Calculated properties

| Crystal | Symmetry | Functional | Largest driving force per Mo atom to decompose in water at pH 0 from −0.2 to 0.2 V [eV] |
|---|---|---|---|
| PbMo3Se3 | P6_3/m, hexagonal | derived from a Pourbaix diagram (r2SCAN, with tabulated energies of ions and oxides) | 1.26 |